DFT results

Q: What does HSE give for VLiCs2O4 (space group Cmc21)?
A: The theoretical minimum direct band gap is 5.70 eV and the theoretical E_gap with SO coupling is 5.63 eV.
In experiments on it, the optical gap is 3.7 eV (at an unstated temperature, by diffuse reflectance, on a polycrystalline sample).

Q: What does r2SCAN+U give for Co3Cu3Te2O12 (space group I213)?
A: The theoretical minimum direct band gap is 1.13 eV.